First-principles data

At the SevenNet-0 (machine-learned potential) level, Ti2Pt2Ni2InAl (No. 115) shows a lowest q = 0 optical phonon frequency ν_opt (minus sign if imaginary) of -52.60 cm⁻¹. According to PET-MAD-S 1.6 (machine-learned potential), Sc6PdAuIn4 (No. 139) has a lowest q = 0 optical phonon frequency ν_opt (minus sign if imaginary) of 33.09 cm⁻¹. According to PBEsol, RuAlO4 (No. 14) has a lowest q = 0 optical phonon frequency ν_opt (minus sign if imaginary) of 157.4 cm⁻¹. At the PET-OMat-S (machine-learned potential) level, Pb4Zn2SeTe5 (No. 156) shows a lowest q = 0 optical phonon frequency ν_opt (minus sign if imaginary) of -27.28 cm⁻¹. According to PBEsol, Zr4TiVN6 (No. 156) has a lowest q = 0 optical phonon frequency ν_opt (minus sign if imaginary) of 100.7 cm⁻¹. At the HSE06 level, Cs3AuBr2 (No. 139) (same cell size and shape as Cs3AuI2) shows a lowest q = 0 optical phonon frequency ν_opt (minus sign if imaginary) of 19.68 cm⁻¹. According to MACE-MPA-0 (machine-learned potential), BaGd2O3 (No. 164) (remark: not the ground state) has a lowest q = 0 optical phonon frequency ν_opt (minus sign if imaginary) of 63.46 cm⁻¹. At the PBEsol level, HfTiSi2O8 (No. 21) (ε_[010] = -0.75%, uniaxial) shows a lowest q = 0 optical phonon frequency ν_opt (minus sign if imaginary) of 121.0 cm⁻¹, a directionally averaged lattice thermal conductivity κL at 300 K of 7.145 W m-1 K-1 and an isotopically pure lattice thermal conductivity κ_pure at 300 K, averaged over x, y and z of 7.160 W m-1 K-1. In experiments on NaBiTe2 (alloy, Fm-3m), the thermal conductivity is 0.64 W/(m K) (300 K). At the PBEsol level, NaBiTe2 (R3m) shows a lowest q = 0 optical phonon frequency ν_opt (minus sign if imaginary) of 72.44 cm⁻¹, a relative permittivity εr (electronic contribution, averaged over directions) of 13.73, a directionally averaged lattice thermal conductivity κL at 300 K of 1.078 W m-1 K-1, a κL (⊥ c, 300 K) of 1.240 W m-1 K-1, an isotopically pure lattice thermal conductivity κ_pure at 300 K, averaged over x, y and z of 1.083 W m-1 K-1 and a directionally averaged long-wavelength refractive index of 3.705. According to r²SCAN, Ti3Co2Cu (No. 123) (under biaxial strain of -3% in the (001) plane) has a lowest q = 0 optical phonon frequency ν_opt (minus sign if imaginary) of 107.2 cm⁻¹. According to PBEsol, Cr3Si-type Mo3Sn (under biaxial strain of -0.8% in the (110) plane) has a lowest q = 0 optical phonon frequency ν_opt (minus sign if imaginary) of 105.4 cm⁻¹. According to r²SCAN, MnRu2Sb (Fm-3m) has a lowest q = 0 optical phonon frequency ν_opt (minus sign if imaginary) of 187.7 cm⁻¹. At the r²SCAN level, BaBO3 (P1) (at 1.5 GPa) shows a lowest q = 0 optical phonon frequency ν_opt (minus sign if imaginary) of 49.20 cm⁻¹, a relative permittivity εr (electronic contribution, averaged over directions) of 2.890 and a directionally averaged long-wavelength refractive index of 1.700. According to PET-OMat-S (machine-learned potential), Pb2Sn2Se2STe (No. 8) has a lowest q = 0 optical phonon frequency ν_opt (minus sign if imaginary) of -26.69 cm⁻¹. According to PBEsol, Na2Mg2Si2O7 (P-31m) (remark: doubtful: two programs disagree under PBEsol) has a lowest q = 0 optical phonon frequency ν_opt (minus sign if imaginary) of 17.94 cm⁻¹. According to r²SCAN, Al3RhGa2 (Immm) has a lowest q = 0 optical phonon frequency ν_opt (minus sign if imaginary) of 63.26 cm⁻¹. According to r²SCAN, BeCdHgS3 (No. 156) has a lowest q = 0 optical phonon frequency ν_opt (minus sign if imaginary) of 25.33 cm⁻¹. At the r²SCAN level, TaNbWMo (No. 139) (under biaxial strain of -0.5% in the (001) plane) shows a lowest q = 0 optical phonon frequency ν_opt (minus sign if imaginary) of 119.7 cm⁻¹. According to PBEsol, Sc2PdAg (No. 225) has a lowest q = 0 optical phonon frequency ν_opt (minus sign if imaginary) of 65.35 cm⁻¹. According to PBEsol, Eu2O2Se (No. 164) (ε_[11-20] = -3%, uniaxial) has a lowest q = 0 optical phonon frequency ν_opt (minus sign if imaginary) of 96.88 cm⁻¹. At the SG4 level, In4SbBi3 (No. 215) shows a lowest q = 0 optical phonon frequency ν_opt (minus sign if imaginary) of 14.78 cm⁻¹. At the PBEsol level, Ti3WRu4 (No. 47) shows a lowest q = 0 optical phonon frequency ν_opt (minus sign if imaginary) of -69.16 cm⁻¹. At the HSE06 level, TiRh3 (No. 221) (ε_[111] = +3%, uniaxial) shows a lowest q = 0 optical phonon frequency ν_opt (minus sign if imaginary) of 139.8 cm⁻¹. At the r2SCAN+D3(BJ) level, NbSnS2Se2 (No. 187) (1.5 GPa) shows a lowest q = 0 optical phonon frequency ν_opt (minus sign if imaginary) of 24.26 cm⁻¹. According to rVV10, ZnAg3 (No. 221) has a lowest q = 0 optical phonon frequency ν_opt (minus sign if imaginary) of 93.30 cm⁻¹. According to HSE06, Nb5Mo3 (No. 123) (6 GPa) has a lowest q = 0 optical phonon frequency ν_opt (minus sign if imaginary) of 51.17 cm⁻¹. According to N12, Ga2InAsSb2 (No. 44) has a lowest q = 0 optical phonon frequency ν_opt (minus sign if imaginary) of 45.61 cm⁻¹. At the SevenNet-l3i5 (machine-learned potential) level, Zn2PSe4 (No. 121) shows a lowest q = 0 optical phonon frequency ν_opt (minus sign if imaginary) of 39.06 cm⁻¹. According to PBEsol, Zr3N4 (R-3m) has a lowest q = 0 optical phonon frequency ν_opt (minus sign if imaginary) of 89.43 cm⁻¹. At the SevenNet-0 (machine-learned potential) level, Fe2Ni2Tl (R-3m) shows a lowest q = 0 optical phonon frequency ν_opt (minus sign if imaginary) of 106.6 cm⁻¹. At the r²SCAN level, Si5GeSn4 (No. 119) (2 GPa) shows a lowest q = 0 optical phonon frequency ν_opt (minus sign if imaginary) of 58.68 cm⁻¹. At the PET-MAD-S 1.6 (machine-learned potential) level, ZrGeO4 (I41/a) (-1.5% biaxial strain in the (001) plane) shows a lowest q = 0 optical phonon frequency ν_opt (minus sign if imaginary) of 163.7 cm⁻¹.